PbLi2GeS4 (space group I-42m); r²SCANh; lattice parameter a 6.517 Å; cell parameter along the c axis 7.841 Å; vs measured: a = 6.522, c = 7.76 Å
KSb (space group P21/c); RPBE; lattice parameter a 7.463 Å; unit cell dimension b 7.245 Å; cell parameter along the c axis 13.863 Å; β angle 114.60 deg; vs measured: a = 7.156, b = 6.917, c = 13.355 Å (diffraction, on the paper's own axes)